1. scandium tin arsenide (Sc2SnAs) (space group R-3m, #166): HISS calculated band-gap energy 0.00 eV
2. intermetallic LaCuGaAl2 (space group Imm2, #44): DFT-LDA near-Fermi-level density of states (DOS, window half-width ≈ 0.2 eV) 0.288 states/eV per atom
3. intermetallic Sc3Co2Ni (space group P4/mmm, #123): r2SCAN meta-GGA near-Fermi-level density of states (DOS, window half-width ≈ 0.4 eV) 0.410 states/eV per atom, spin polarization around the Fermi energy 26.02 %, highest Γ-point phonon frequency of the simulation cell 287.2 cm-1, maximum local spin moment 1.170 μ_B
4. scandium indium yttrium nitride (ScIn2YN4) (space group R3m, #160): MACE-MPA-0 (machine-learned potential) modulus of rigidity (Hill average) 92.85 GPa, modulus of elasticity (Hill average) 233.6 GPa, elastic stiffness c11 298.0 GPa, elastic stiffness c12 98.29 GPa, elastic stiffness c13 82.72 GPa, elastic stiffness c33 325.6 GPa
5. Ge3O4 (space group P2_1/c, #14), +0.75% uniaxial strain along [001]: rVV10 cell volume per atom 13.7 Å3/atom
6. Hg6S5Se (space group R3m): PET-OMAD-S (machine-learned potential) cell volume per atom 25.9 Å3/atom
7. scandium titanium nitride (Sc2TiN) (space group Immm, #71): r2SCAN meta-GGA E_form -1.06 eV atom⁻¹
8. Al2AsPSe8 (space group C2, #5): r²SCAN+D3(BJ) (remark: doubtful: it relaxed to a cell whose proportions differ from the given one's by over 8%) bulk modulus 17 GPa
9. In3AlNSb3 (space group Cm): GGA-PBEsol calculated band-gap energy 0.00 eV
10. Cd2Zn4S3Se3 (space group P3m1, #156): GGA-PBEsol (remark: doubtful) relative permittivity ε_r (electronic contribution, averaged over directions) 7.069, polarization-averaged long-wavelength refractive index 2.659
11. tantalum monoxide (TaO) (space group P4/nmm, #129), -1.2% uniaxial strain along [001]: optPBE-vdW cell volume per atom 11.7 Å3/atom; vs experiment: unstrained TaO (Fm-3m): volume = 10.50 Å³/atom (diffraction)
12. HgAlSBr (space group P3m1, #156), on the lattice of HgAlSCl: HSE06+D3 calculated minimum direct energy gap 2.512 eV
13. intermetallic CaMgAu2 (space group P4/mmm, #123): DFT-LDA cell volume per atom 19.2 Å3/atom
14. Cu2CdSnSTe3 (space group Cm, #8), at 1 GPa: r2SCAN meta-GGA unit-cell parameter a 8.540 Å, unit-cell parameter b 8.563 Å, c-axis length 7.297 Å, calculated density 5.886 g cm⁻³, average nearest-neighbour interatomic distance 2.455 Å, minimum distance from Cu to its nearest neighbors 2.275 Å
15. SZO (SrZrO3) (space group P6_3/mmc, #194): rigid-ion Morse (force field) highest Γ-point phonon frequency of the simulation cell 999.0 cm-1
16. Na2MgSiSe4 (space group I-42m, #121): N12 elastic stiffness c13 13.42 GPa, elastic stiffness c33 89.85 GPa, elastic stiffness c44 12.44 GPa, Poisson's ratio from the Hill-averaged bulk and shear moduli 0.293, polycrystalline longitudinal sound velocity 3.543 km/s, transverse acoustic velocity v_T in polycrystalline form 1.918 km/s
17. yttrium aluminum nitride (YAlN2) (space group P3m1, #156): rSCAN direction-averaged hole mass m_h (harmonic mean) 1.908 m_0
18. intermetallic Hf2V3Co (space group R-3m, #166), -2% uniaxial strain along [11-20]: HSEsol cell volume per atom 14.9 Å3/atom
19. tungsten tantalum nitride (W4TaN5) (space group P-6m2, #187): vdW-DF-C09 near-Fermi-level density of states (DOS, window half-width ≈ 0.2 eV) 0.421 states/eV per atom
20. AlBN2 (space group Pmn2_1, #31): PET-OMAD-S (machine-learned potential) modulus of rigidity (Hill average) 175.5 GPa, modulus of elasticity (Hill average) 428.4 GPa, Poisson's ratio from the Hill-averaged bulk and shear moduli 0.221, Vickers hardness (empirical model) 26.50 GPa, polycrystalline longitudinal sound velocity 11.98 km/s, transverse acoustic velocity v_T in polycrystalline form 7.171 km/s
21. strontium lead sulfide (Sr2PbS3) (space group P-3m1, #164): TASK conduction-band effective mass 0.46 m_0
22. indium gallium aluminum nitride (In3GaAlN5) (space group R3m, #160), +3% biaxial strain in the (10-10) plane: r2SCAN meta-GGA cell volume per atom 14.2 Å3/atom
23. Pb5S2Se2Te (space group R3m, #160): PET-OMat-S (machine-learned potential) (remark: without LO-TO splitting) highest optical phonon frequency at Γ 209 cm-1
24. ordered TaGe0.5Si1.5 (space group Amm2, #38): GGA-PBEsol E_form -0.44 eV atom⁻¹
25. MgBeGe2P4 (space group I-4, #82): HSE06 hybrid DFT frequency of the lowest Γ-point optical mode (negative values denote imaginary frequencies) 125.0 cm-1
26. WO3 (space group P-421m), -2.25% biaxial strain in the (100) plane: r²SCAN+rVV10 (remark: doubtful: the cells may differ in a second way, such as a distortion that only some of them made, so their differences needn't come from the stated change) strain energy per atom -2.519 meV/atom
27. intermetallic MgTaAu2 (space group Pmmm, #47): HSE06 hybrid DFT E_form -0.25 eV atom⁻¹
28. copper nickel boride (CuNi5B6) (space group Cm, #8): r²SCAN+rVV10 E_form -0.01 eV atom⁻¹
29. ordered W0.625Mo0.375 (space group Pm, #6): GGA-PBEsol bulk modulus 301 GPa
30. Sn2Pb3Se2Te3 (space group R3m, #160), -1.6% uniaxial strain along [1-100]: GGA-PBEsol cell volume per atom 30.2 Å3/atom
31. SbInSe3 (space group P21/m): PET-OMAD-S (machine-learned potential) frequency of the lowest Γ-point optical mode (negative values denote imaginary frequencies) 49.12 cm-1
32. intermetallic Y2RuAl (space group P4/mmm, #123): OFR2 E_form -0.41 eV atom⁻¹